Calculated properties

Crystal, Space group, Case, Method, Remark, Result, expt.
BaSi6N8O, Imm2, -, r²SCAN, -, unit-cell edge length a 8.118 angstrom; length of lattice vector b 9.717 angstrom; lattice parameter c 4.839 angstrom, "a = 8.105, b = 9.678, c = 4.837 Å (single crystal, single-crystal X-ray diffraction, on the paper's own axes)"
GeMg2O6Ti, R3, "In_{Ge}, 1/4 substitution", GGA-PBE, -, "unit-cell edge length a 5.108 angstrom; lattice parameter c 14.04 angstrom; doped-site bond distance d_avg, averaged over the 6 nearest neighbours 2.166 angstrom; relative variation of the volume per atom 2.693 %", -
beta-AsLiSe2, -, -, GGA-PBE, -, unit-cell edge length a 12.56 angstrom; length of lattice vector b 5.555 angstrom; lattice parameter c 5.618 angstrom; D_calc 4.403 g/cc; mean nearest-neighbor separation 2.498 angstrom; β angle of the conventional unit cell 112.6 deg, -
CaO6SrTi2, I-42m, -, GGA-PBEsol, -, unit-cell edge length a 5.407 angstrom; lattice parameter c 7.809 angstrom; D_calc 4.646 g/cc; mean nearest-neighbor separation 2.057 angstrom; closest atom–atom distance 1.949 angstrom, -
PtS2Se2Sn, Pm, -, PBE+D3(BJ), -, unit-cell edge length a 5.335 angstrom; length of lattice vector b 3.722 angstrom; lattice parameter c 6.403 angstrom; D_calc 7.000 g/cc; mean nearest-neighbor separation 2.483 angstrom; β angle of the conventional unit cell 90.91 deg, -
Br3Cs2I3Mg2, Pm, -, GGA-PBEsol, -, unit-cell edge length a 7.836 angstrom; length of lattice vector b 6.705 angstrom; lattice parameter c 7.873 angstrom; D_calc 4.285 g/cc; mean nearest-neighbor separation 2.972 angstrom; β angle of the conventional unit cell 118.9 deg, -
Al2C4Ta3Ti3, P-3m1, "Mo_{Ta} (6-fold site), 1/12 substitution", GGA-PBEsol, -, "unit-cell edge length a 3.075 angstrom; lattice parameter c 18.59 angstrom; doped-site bond distance d_avg, averaged over the 6 nearest neighbours 2.206 angstrom; relative variation of the volume per atom -0.325 %", -
Cl4K2Pt, P4/mmm, "S_{Cl}, 1/16 substitution", GGA-PBE, -, unit-cell edge length a 7.133 angstrom; lattice parameter c 4.205 angstrom; average nearest-neighbor distance at the doped site 2.223 angstrom; relative variation of the volume per atom 0.570 %, -
AgAlCd2Te4, Pmm2, "Br_{Te} (next to 1 Ag, 1 Al and 2 Cd), 1/16 substitution", r²SCAN, -, "unit-cell edge length a 4.649 angstrom; length of lattice vector b 9.134 angstrom; lattice parameter c 6.330 angstrom; doped-site bond distance d_avg, averaged over the 4 nearest neighbours 3.134 angstrom; relative variation of the volume per atom 1.170 %", -
Ta, Im-3m, "Sc substituting for Ta, 1 in 32", r²SCAN, -, "unit-cell edge length a 3.316 angstrom; doped-site bond distance d_avg, averaged over the 8 nearest neighbours 2.929 angstrom; relative variation of the volume per atom 0.676 %", -
AlGaPSb, R3m, -, GGA-PBEsol, -, unit-cell edge length a 4.086 angstrom; lattice parameter c 20.43 angstrom; D_calc 4.206 g/cc; mean nearest-neighbor separation 2.496 angstrom; closest atom–atom distance 2.467 angstrom, -
HgP4, P21/c, "Si substituting for P (next to 2 P), 1 in 24", r²SCAN, -, "unit-cell edge length a 5.510 angstrom; length of lattice vector b 5.212 angstrom; lattice parameter c 7.856 angstrom; doped-site bond distance d_avg, averaged over the 2 nearest neighbours 2.251 angstrom; relative variation of the volume per atom -0.489 %", -
CaMg, R-3m, -, GGA-PBE, -, unit-cell edge length a 3.704 angstrom; lattice parameter c 16.62 angstrom; D_calc 1.625 g/cc; mean nearest-neighbor separation 3.499 angstrom; closest atom–atom distance 3.499 angstrom, -
GaInS2, R3m, -, PBE+D3(BJ), -, unit-cell edge length a 3.729 angstrom; lattice parameter c 23.65 angstrom; D_calc 4.348 g/cc; mean nearest-neighbor separation 2.445 angstrom; mean interlayer spacing ⟨d⟩ 7.883 angstrom, -
Co6Fe6NiPt, P4mm, "Ru_{Co} (site 4 of 6), with 16.7% ruthenium", GGA-PBE, -, "unit-cell edge length a 2.827 angstrom; lattice parameter c 20.95 angstrom; doped-site bond distance d_avg, averaged over the 13 nearest neighbours 2.735 angstrom; relative variation of the volume per atom 1.444 %", -
Br2CuO2Sr2, I4/mmm, -, PBE+D3(BJ), -, unit-cell edge length a 3.992 angstrom; lattice parameter c 17.10 angstrom, "a = 3.991, c = 17.136 Å (single crystal, single-crystal X-ray diffraction)"
TaB2, Cmmm, -, GGA-PBE, -, unit-cell edge length a 3.102 angstrom; length of lattice vector b 5.366 angstrom; lattice parameter c 3.328 angstrom; D_calc 12.14 g/cc; mean nearest-neighbor separation 2.006 angstrom; average distance from Ta to its 12 nearest neighbors 2.444 angstrom, "TaB2 (AlB2 type, P6/mmm): density 12.6 g/cm³ (X-ray)"
CuLaSi, P6_3/mmc, -, GGA-PBEsol, -, unit-cell edge length a 4.193 angstrom; lattice parameter c 8.165 angstrom, "a = 4.265, c = 8.154 Å (diffraction)"
Te-I, -, "I_{Te}, 1/27 substitution", PBE+D3(BJ), -, "unit-cell edge length a 4.306 angstrom; lattice parameter c 6.100 angstrom; doped-site bond distance d_avg, averaged over the 2 nearest neighbours 3.095 angstrom; relative variation of the volume per atom -0.373 %", -
HfSe2, P-3m1, "N_{Se}, -0.5% equibiaxial strain parallel to (0001), N doping level 5.56%", PBE+D3(BJ), -, "unit-cell edge length a 3.697 angstrom; lattice parameter c 6.027 angstrom; doped-site bond distance d_avg, averaged over the 3 nearest neighbours 2.042 angstrom; relative variation of the volume per atom -1.082 %", -
Si2TiZr, Pmc2_1, -, GGA-PBEsol, -, unit-cell edge length a 3.698 angstrom; length of lattice vector b 5.136 angstrom; lattice parameter c 6.736 angstrom; D_calc 5.068 g/cc; mean nearest-neighbor separation 2.528 angstrom; closest atom–atom distance 2.419 angstrom, -
Ge2Ir3La, P6/mmm, "Lu_{La}, 1/6 substitution", GGA-PBEsol, -, "unit-cell edge length a 5.601 angstrom; lattice parameter c 3.815 angstrom; doped-site bond distance d_avg, averaged over the 20 nearest neighbours 3.358 angstrom; relative variation of the volume per atom -0.702 %", -
Co6Ru, C2/m, -, GGA-PBEsol, doubtful, unit-cell edge length a 7.864 angstrom; length of lattice vector b 3.495 angstrom; lattice parameter c 5.535 angstrom, -
C2Sc3Tl2V3, P-4m2, "Au_{Tl} (next to 8 Sc and 4 V), with 12.5% gold", GGA-PBE, -, "unit-cell edge length a 4.324 angstrom; lattice parameter c 8.576 angstrom; doped-site bond distance d_avg, averaged over the 12 nearest neighbours 3.051 angstrom; relative variation of the volume per atom -0.635 %", -
TiB, Pnma, -, GGA-PBEsol, -, unit-cell edge length a 6.058 angstrom; length of lattice vector b 3.034 angstrom; lattice parameter c 4.527 angstrom; D_calc 4.684 g/cc; mean nearest-neighbor separation 2.069 angstrom; closest atom–atom distance 1.805 angstrom, "a = 6.12, b = 3.06, c = 4.56 Å (diffraction, on the paper's own axes), density 4.5 g/cm³"
C2NbTa, P4/mmm, -, DFT-LDA, -, unit-cell edge length a 3.134 angstrom; lattice parameter c 4.416 angstrom; D_calc 11.40 g/cc; mean nearest-neighbor separation 2.208 angstrom; closest atom–atom distance 2.208 angstrom, -
B2Ru3Y, P6/mmm, "C_{B}, with 25% carbon", r²SCAN, -, "unit-cell edge length a 5.480 angstrom; lattice parameter c 2.987 angstrom; doped-site bond distance d_avg, averaged over the 6 nearest neighbours 2.150 angstrom; relative variation of the volume per atom -1.157 %", -
Pd4S, P-42_1c, -, r²SCAN, -, unit-cell edge length a 5.153 angstrom; lattice parameter c 5.627 angstrom; D_calc 10.17 g/cc; mean nearest-neighbor separation 2.344 angstrom; closest atom–atom distance 2.344 angstrom, "a = 5.115, c = 5.59 Å (tetragonal, Pd4Se type), density 10.27 g/cm³ (single crystal, 298 K)"
B2MgO6Ti, R-3, "Cu_{Mg}, with 14.3% copper", GGA-PBEsol, -, "unit-cell edge length a 4.655 angstrom; lattice parameter c 14.49 angstrom; doped-site bond distance d_avg, averaged over the 6 nearest neighbours 2.110 angstrom; relative variation of the volume per atom -0.228 %", -
MgO2Zn, Cm, "La_{Mg} (site 4 of 4), 1/8 substitution", r²SCAN, -, "unit-cell edge length a 21.66 angstrom; length of lattice vector b 3.342 angstrom; lattice parameter c 5.697 angstrom; doped-site bond distance d_avg, averaged over the 4 nearest neighbours 2.261 angstrom; relative variation of the volume per atom 5.191 %", -
Y4Sb2S3, P-6m2, -, r²SCAN, -, unit-cell edge length a 8.437 angstrom; lattice parameter c 4.033 angstrom, -
AlGaIn2Sb4, R3m, "Si_{Ga}, 1/4 substitution", GGA-PBEsol, -, "unit-cell edge length a 4.488 angstrom; lattice parameter c 43.86 angstrom; doped-site bond distance d_avg, averaged over the 4 nearest neighbours 2.671 angstrom; relative variation of the volume per atom 0.385 %", -